DFT results

With DFT (PBEsol), we obtain for tetragonal Nd2CuZn4Ga3 intermetallic in No. 115 a lattice constant a of 4.175 Å, a lattice constant c of 10.35 Å, a density of 7.571 g/cm³, a mean distance to the nearest neighbour of 2.608 Å and a mean distance from Nd to its 16 nearest neighbours of 3.259 Å.
With DFT-LDA, we obtain for hexagonal Ba3ZrRu2O9 (barium zirconium ruthenium oxide) in No. 194 (remark: doubtful: it includes the strain energy of another functional's geometry) an energy of formation of -2.7 eV per atom.
With HSE06 hybrid DFT, we obtain for tetragonal MnPt4Co4 intermetallic in No. 139 (remark: doubtful: it includes the strain energy of another functional's geometry) an energy of formation of -0.3 eV per atom.
Calculations on rhombohedral MgAg3Ga3 intermetallic in No. 148 with BEEF-vdW yield a density of states within about 0.4 eV of the Fermi level of 0.245 states/eV per atom.
Calculations on the (10-10) facet of D019 Ti3In (15.2 Å thin film) with r2SCAN meta-GGA yield a surface energy of 1.8 J/m².
Calculations on TiIr3 in P63/mmc with DFT (PBEsol) (remark: without LO-TO splitting) yield a top optical phonon of 236 cm⁻¹.
With r2SCAN+D3(BJ), we obtain for the (100) facet of orthorhombic Au5Ag intermetallic in No. 65 (12.4 Å thin film) a surface energy of 1.4 J/m².
Calculations on a Cl atom occupying a Te lattice site (site 3 of 3) in orthorhombic Pb6SeTe5 in No. 47 (substituted fraction x = 1/10) with HSE06 hybrid DFT yield a calculated widest gap near the Fermi level of 0.616 eV and a calculated gap between filled and empty levels of 0.000 eV.
Calculations on lambda-MnO2 with PET-OMat-S (machine-learned potential) (remark: not the ground state) yield a volume of 12 Å³ per atom. In the lab, MnO2 (P42/mnm) shows a volume of 9.26 Å³/atom (diffraction).
Calculations on the (100) surface of NiGaO3 in R-3 (8.2 Å film) with HSE03 yield an electron affinity of 7.2 eV.
Calculations on ZrSeS in Imma with GFN1-xTB (tight binding) yield an elastic Debye temperature of 200.2 K.
Calculations on a neutral Ga interstitial in monoclinic In3Ga2AlAs6 (indium gallium aluminum arsenide) in No. 6 (24-atom host supercell, chemical potentials taken from the elemental phases) with rMS-RPBEl (remark: doubtful: it includes the strain energy of another functional's geometry) yield a defect formation energy of 2.2 eV.
With HSE06 hybrid DFT, we obtain for Mg3HfTiMnN6 in C2 a net moment of 0.2 μB per atom.
With SOGGA11, we obtain for a Rh atom occupying a Cu lattice site in roquesite (CuInS2) (substituted fraction x = 1/8) (remark: doubtful: the moment doesn't fit the electron count, so bands are partly filled on this k-mesh) a calculated gap between filled and empty levels of 0.000 eV.
Calculations on a neutral Ga interstitial in trigonal Ga4NP2As in No. 156 (32-atom host supercell, chemical potentials taken from the elemental phases) with HSE06 hybrid DFT (remark: doubtful: it includes the strain energy of another functional's geometry) yield a defect formation energy of 1.0 eV.
Calculations on the (001) facet of monoclinic GaTaO4 (gallium tantalum oxide) in No. 12 (6.4 Å thin film) with HSE06 hybrid DFT yield a mean distance to the nearest neighbour of 1.879 Å, a distance between the film's outermost nuclei of 4.677 Å and a shortest distance between two atoms of 1.792 Å.
With HISS, we obtain for a neutral vacant Sc site (site 1 of 2) in monoclinic Sc6Sb5Se in No. 12 (periodic cell with 36 atoms) a density of states within about 0.4 eV of the Fermi level of 0.114 states/eV per atom.
With DFT (PBEsol), we obtain for a Ge atom occupying a P lattice site in monoclinic MgSnP2O8 in No. 12 (substituted fraction x = 1/6) a net spin moment of the cell of 1 μB and a largest spin moment on one atom of 0.493 μB.
Calculations on the (0001) facet of D019 Ni3In (6.2 Å thin film) with optB88-vdW yield a net moment of 0.2 μB per atom.
Calculations on a neutral Sc-on-Mn antisite defect in orthorhombic ScMnRh6 intermetallic in No. 47 (32-atom host supercell, chemical potentials taken from the elemental phases) with r2SCAN+rVV10 (remark: doubtful: it includes the strain energy of another functional's geometry) yield a defect formation energy of -1.8 eV.
Calculations on a Te atom occupying a S lattice site in hexagonal Y4SnN2S in No. 187 (substituted fraction x = 1/4) with SOGGA yield a density of states within about 0.4 eV of the Fermi level of 0.335 states/eV per atom.
With optB88-vdW, we obtain for a neutral vacant B site in tetragonal Y5BSe4 in No. 87 (40-atom host supercell, chemical potentials taken from the elemental phases) (remark: doubtful: it includes the strain energy of another functional's geometry) a defect formation energy of 2.0 eV.
Calculations on a Zn atom occupying an Al lattice site (6-fold site) in monoclinic MgGaAlO4 (magnesium gallium aluminum oxide) in No. 8 (substituted fraction x = 1/8) with r2SCAN meta-GGA yield a substitution energy of 6.1 eV.
Calculations on a Zr atom occupying a Ti lattice site (site 2 of 3) in monoclinic SrPb2Ti3O9 (strontium lead titanium oxide) in No. 6 (substituted fraction x = 1/6) with r2SCAN meta-GGA yield a substitution energy of -0.7 eV.
Calculations on Sb substituting for In in wolframite-type InVO4 in P2/c (1 in 4) with HSE06 hybrid DFT yield a lattice constant a of 4.755 Å, a lattice constant b of 5.685 Å, a lattice constant c of 4.951 Å, a mean distance from the doped site to its 6 nearest neighbours of 2.289 Å and a change in volume per atom of 2.217 %.
With r2SCAN meta-GGA, we obtain for monoclinic Hf3WAl8 intermetallic in No. 8 a lattice constant a of 8.968 Å, a lattice constant b of 5.178 Å and a lattice constant c of 8.987 Å.
Calculations on the (010) facet of monoclinic Sc2InN3 (scandium indium nitride) in No. 15 (14.4 Å thin film) with GAM yield an electron affinity of 3.6 eV.
With SevenNet-0 (machine-learned potential), we obtain for tetragonal FeRh2Pt intermetallic in No. 119 a shear modulus (Hill average) of 61.83 GPa, a Young's modulus (Hill average) of 169.3 GPa, an elastic constant C11 of 255.0 GPa, an elastic constant C12 of 190.5 GPa, an elastic constant C13 of 194.3 GPa and an elastic constant C33 of 280.2 GPa.
With r2SCAN meta-GGA, we obtain for the (11-20) facet of hexagonal LaIrZn intermetallic in No. 187 (10.8 Å thin film) a mean distance to the nearest neighbour of 2.649 Å, a distance between the film's outermost nuclei of 8.885 Å and a shortest distance between two atoms of 2.428 Å.
Calculations on the (100) surface of BaSrCdAs2 in Cmc21 (9.0 Å film) with HSE06 hybrid DFT yield a surface energy of 0.8 J/m².
Calculations on orthorhombic Ta4Mo3Ir intermetallic in No. 47 with HSE06 hybrid DFT yield an elastic Debye temperature of 347.8 K.
Calculations on the (100) surface of β-BiFeO3 in Pnma (5.5 Å film) with HSE06 hybrid DFT (remark: not the ground state) yield an ionization potential of 5.9 eV.